Q: What does r2SCAN give for Sc$_{3}$HfTaSnB$_{8}$Sb (space group P3m1, No. 156)?
A: The magnetic moment per atom is 0.00 μ_B/atom.

Task: estimate the RPBE result for MoAlGe (space group F222, No. 22) (slab: large).
Answer: RPBE-calculated chlorine adsorption energy ΔE_Cl* -1.37 eV, E$_{ads}$ of OH (RPBE) -1.05 eV and difference in adsorption energy (Cl minus OH) calculated with the RPBE functional -0.32 eV

Task: estimate the HSE06, as a correction to r2SCAN+rVV10 result for the (110) facet of ordered Mg$_{0.75}$Cd$_{0.25}$Te (space group P$\bar{4}$3m, No. 215) (against: water).
Answer: HSE06-calculated ionization energy (IE) 6.24 eV and HSE06 electron affinity 3.48 eV

Task: estimate the HSE06 result for CaV$_{2}$O$_{4}$ (space group I4$_{1}$/amd, No. 141).
Answer: heat of formation -2.85 eV/atom

Q: What does r2SCAN give for V5Mn4Fe2 (space group P4/mmm)?
A: The heat of formation is -0.20 eV/atom.

Q: What does r2SCAN+rVV10 give for Cs$_{2}$K$_{2}$Mg$_{3}$F$_{10}$ (space group I4/mmm, No. 139)?
A: The bulk elastic modulus is 58 GPa.

Q: What does r2SCAN give for Mg2RhCu3 (space group R-3m)?
A: The modulus of rigidity (G) is 48 GPa and the Young modulus is 127 GPa.

Task: estimate the r2SCAN result for thallium hexafluorogermanate (Tl$_{2}$GeF$_{6}$) (space group R$\bar{3}$m, No. 166).
Answer: Wulff-shape surface energy Σγ_hkl A$_{hkl}$/ΣA_hkl 0.13 J/m², largest {hkl} Wulff area fraction 44 %, flatness of the equilibrium crystal shape 1.16, elongation of the equilibrium morphology 1, equilibrium morphology sphericity 0.87 and formation energy at a particle size of 5 nm -2.440 eV/atom

Task: estimate the r2SCAN result for Al$_{8}$Si$_{3}$C$_{9}$ (space group R$\bar{3}$, No. 148).
Answer: mass per unit volume 3.11 g/cm³, ΔE vs. competing phases 259 meV per atom and atomisation energy per atom 5.55 eV/atom

Task: estimate the r2SCAN result for CaGe(BO$_{3}$)$_{2}$ (space group R$\bar{3}$, No. 148).
Answer: mass per unit volume 3.82 g/cm³, ΔE vs. competing phases 6 meV per atom and atomisation energy per atom 6.14 eV/atom

Task: estimate the r2SCAN result for TaRhPt (space group Pnma, No. 62).
Answer: bulk elastic modulus 255 GPa

Task: estimate the r2SCAN result for the (11-22) surface of TmPtAs (space group P-6m2).
Answer: γ$_{surf}$ 1.06 J/m²

Task: estimate the r2SCAN+rVV10 result for RbSc$_{7}$Ta$_{2}$B$_{16}$O$_{2}$ (space group R$\bar{3}$m, No. 166).
Answer: V/N 10.3 Å³ per atom

Q: What does r2SCAN+rVV10 give for Cd$_{14}$SnTe$_{16}$ (space group I$\bar{4}$2m, No. 121)?
A: The heat of formation is -0.45 eV/atom.

Q: What does r2SCAN give for Hf$_{5}$W$_{3}$O$_{19}$ (space group P$\bar{1}$, No. 2)?
A: The heat of formation is -3.10 eV/atom.

Task: estimate the r2SCAN+rVV10 result for CsPt$_{3}$Ga$_{4}$ (space group R$\bar{3}$m, No. 166).
Answer: bulk elastic modulus 62 GPa

Task: estimate the PBEsol result for RbHf$_{3}$TiN$_{5}$ (space group R3m, No. 160).
Answer: heat of formation -1.58 eV/atom

Q: What does r2SCAN+rVV10 give for Sc$_{3}$ZrGaSi$_{2}$Te (space group Cmcm, No. 63)?
A: The ΔE vs. competing phases is 30 meV per atom and the atomisation energy per atom is 5.19 eV/atom.

Q: What does r2SCAN+D4 give for GeSb$_{4}$Se$_{4}$ (space group P$\bar{3}$m1, No. 164)?
A: The V/N is 27.5 Å³ per atom.

Q: What does r2SCAN+rVV10 give for YSb3Se6 (space group P21/m)?
A: The magnetic moment per atom is 0.00 μ_B/atom.

Q: What does r2SCAN give for Na2CaOs4P4 (space group I4/mmm)?
A: The heat of formation is -0.56 eV/atom.

Task: estimate the r2SCAN result for the (023) facet of Ta$_{2}$N$_{3}$ (space group Cmcm, No. 63).
Answer: γ$_{surf}$ 1.70 J/m²

Task: estimate the r2SCAN+rVV10 result for Rh$_{3}$Pt$_{3}$Sn$_{2}$Bi$_{4}$ (space group C2/m, No. 12).
Answer: V/N 20.9 Å³ per atom

Task: estimate the r2SCAN result for the (01$\bar{1}$5) facet of SrZr$_{3}$N$_{4}$ (space group R$\bar{3}$m, No. 166).
Answer: γ$_{surf}$ 1.44 J/m²

Task: estimate the r2SCAN result for Hf$_{6}$Ta$_{3}$Sn$_{4}$C$_{6}$ (space group P6$_{3}$/mmc, No. 194).
Answer: mass per unit volume 12.05 g/cm³, ΔE vs. competing phases 42 meV per atom, atomisation energy per atom 7.10 eV/atom and D(E$_{F}$) 0.29 per eV per atom

Q: What does r2SCAN give for Y$_{2}$ZnSbBr (space group R$\bar{3}$m, No. 166)?
A: The V/N is 28.1 Å³ per atom.

Task: estimate the r2SCAN result for AgMoO$_{3}$ (space group Pm$\bar{3}$m, No. 221).
Answer: bulk elastic modulus 228 GPa

Task: estimate the r2SCAN+rVV10 result for PdSeS (space group P2$_{1}$/c, No. 14).
Answer: heat of formation -0.32 eV/atom

Q: What does r2SCAN give for the (100) facet of tricalcium silicate (Ca$_{3}$SiO$_{5}$) (space group P4/ncc, No. 130) (remark: about 2.0 eV more on a face of like energy)?
A: The semilocal ionization energy is 4.34 eV and the semilocal electron affinity χ = E$_{vac}$ − E$_{C}$ is -0.39 eV.

Q: What does HSE06 give for Lu2Te3 (space group Fddd)?
A: The calculated smallest direct gap is 1.16 eV and the calculated SOC-corrected band gap is 0.80 eV.

Experiment gives CdTe2 (Pa-3) a band gap of 1.08 eV (film, indirect gap).
Q: What does HSE06 give for CdTe$_{2}$ (space group Pa$\bar{3}$, No. 205)?
A: The calculated smallest direct gap is 1.30 eV and the calculated SOC-corrected band gap is 0.98 eV.

Task: estimate the HSE06 result for SrMg23O24 (space group Fmmm).
Answer: magnetic moment per atom 0.00 μ_B/atom